ZrHf₃O₈ [Amm2, orthorhombic], uniaxial [100] strain of -0.8% / optB88-vdW / orientationally averaged effective hole mass (harmonic average): 1.246 m0 / strain energy: 0.499 meV per atom / uniaxial tensile stress (negative in compression): -1.844 GPa
GaInAs₂ [Pm, monoclinic] / DFT-PBEsol / atomic volume: 25.4 A^3/atom
PtWO4 [P2/c], on the lattice of NiWO4 / DFT-PBE / density of electronic states g(E) within roughly 0.4 eV on either side of the Fermi level: 0.374 states/eV per atom
nickel oxide [F-43m, cubic] / DFT-PBE (remark: doubtful) / atomic volume: 11.3 A^3/atom; vs measured: NiO (Fm-3m): volume = 9.12 Å³/atom (diffraction)